{"compound": "MnMo7", "space_group": "No. 123", "method": "PET-OMat-S (machine-learned potential)", "heat of formation [eV per atom]": 0.06}
{"compound": "layered perovskite Sr2Nb2O7", "space_group": "No. 36", "experimental value": "volume 13.58 Å³/atom (diffraction)", "method": "r2SCAN", "volume per atom [Å^3/atom]": 13.9}
{"compound": "TaCrNi6", "space_group": "Pmm2", "method": "PBEsol+DMFT", "largest local d moment surviving at long times in the paramagnet [Bohr magnetons]": 1.779, "largest unscreened (instantaneous) d-shell local moment [Bohr magnetons]": 2.679, "quasiparticle mass enhancement factor m*/mb": 2.176}
{"compound": "C2H8ClNOGe", "space_group": "No. 2", "system": "at 4.5 GPa", "method": "DD-r2SCANH", "theoretical E_gap [eV]": 7.21}
{"compound": "Cs2NaInClF5", "space_group": "No. 107", "method": "PET-OMat-S+D3(BJ) (machine-learned potential)", "single-crystal elastic constant C44 [GPa]": 13.34, "ν_VRH": 0.300, "longitudinal wave velocity of the polycrystalline aggregate [km/s]": 3.304, "polycrystalline transverse sound velocity [km/s]": 1.765, "Debye temperature ΘD from the average sound velocity [K]": 215.3}
{"compound": "TiZr3SSe7", "space_group": "P3m1", "method": "r2SCAN+D3(BJ)", "volume per atom [Å^3/atom]": 24.3}
{"compound": "Cd2Mg4S3Se3", "space_group": "No. 156", "method": "PET-MAD-S 1.6+D3(BJ) (machine-learned potential)", "single-crystal elastic constant C44 [GPa]": 15.47, "ν_VRH": 0.354, "longitudinal wave velocity of the polycrystalline aggregate [km/s]": 4.632, "polycrystalline transverse sound velocity [km/s]": 2.202, "Debye temperature ΘD from the average sound velocity [K]": 252.7}
{"compound": "HfZrZn12In2", "space_group": "No. 139", "method": "r2SCAN", "volume per atom [Å^3/atom]": 16.6}
{"compound": "Cs2TeI6", "space_group": "No. 225", "experimental value": "a = 11.72 Å (cubic), density 4.7 g/cm³ (cubic)", "method": "HSE06", "cell parameter a [Å]": 11.98, "mass density [g/cm^3]": 4.461, "⟨dNN⟩ [Å]": 3.222}
{"compound": "MnPt9Au2", "space_group": "No. 123", "method": "LDA", "volume per atom [Å^3/atom]": 14.9}
{"compound": "La4Ru3Cu", "space_group": "No. 25", "method": "r2SCAN", "electronic DOS in a window of about ±0.2 eV centered on the Fermi energy [states/eV per atom]": 0.496}
{"compound": "N", "space_group": "No. 4", "system": "at 4 GPa", "method": "r2SCAN+D3(BJ)", "volume per atom [Å^3/atom]": 14.2}
{"compound": "Pb3ZrHf2O9", "space_group": "No. 8", "method": "PBEsol", "heat of formation [eV per atom]": -2.63}
{"compound": "cubic antiperovskite Sr3SiO", "space_group": "No. 221", "experimental value": "Sr3SiO (Pnma): volume 25.54 Å³/atom (diffraction)", "method": "MACE-MPA-0 (machine-learned potential)", "volume per atom [Å^3/atom]": 25.7}
{"compound": "Rh2Ga2Sn", "space_group": "P-3m1", "method": "r2SCAN", "remark": "doubtful", "single-crystal elastic constant C33 [GPa]": 259.7}
{"compound": "LaScAg2Cd2Sb4", "space_group": "No. 156", "method": "PET-OMAD-S (machine-learned potential)", "remark": "without LO-TO splitting", "ω_max(Γ) [cm^-1]": 179}
{"compound": "HfAlGe", "space_group": "No. 63", "method": "PET-OMat-S (machine-learned potential)", "volume per atom [Å^3/atom]": 18.1}
{"compound": "Ni4CoAl5", "space_group": "No. 123", "method": "r2SCAN", "heat of formation [eV per atom]": -0.65}
{"compound": "HfV2WO10", "space_group": "P4", "method": "PET-MAD-S 1.6 (machine-learned potential)", "G_VRH [GPa]": 53.18, "Hill-averaged Young's modulus [GPa]": 129.3, "single-crystal elastic constant C11 [GPa]": 195.2, "single-crystal elastic constant C12 [GPa]": -5.20, "single-crystal elastic constant C13 [GPa]": 29.74, "single-crystal elastic constant C33 [GPa]": 183.6}
{"compound": "KRhS2", "space_group": "No. 160", "method": "HSE06", "electron effective mass m* [m_0]": 0.42}
{"compound": "γ-glycine (C2H5NO2)", "space_group": "No. 144", "system": "at 2 GPa", "method": "r2SCAN+D3(BJ)", "electron effective mass m* [m_0]": 2.07}
{"compound": "TaTiCo6", "space_group": "No. 107", "method": "LDA", "theoretical E_gap [eV]": 0.00}
{"compound": "RuIrCo", "space_group": "No. 25", "method": "vdW-DF2", "electronic DOS in a window of about ±0.2 eV centered on the Fermi energy [states/eV per atom]": 1.331, "electron spin polarization in an energy window around EF [%]": -0.34, "maximum local spin moment [Bohr magnetons]": 1.087}
{"compound": "CuMn2InS4", "space_group": "No. 121", "system": "on the lattice of CuMn2InSe4", "method": "r2SCAN", "remark": "doubtful", "orientationally averaged effective hole mass (harmonic average) [m_0]": 2.407}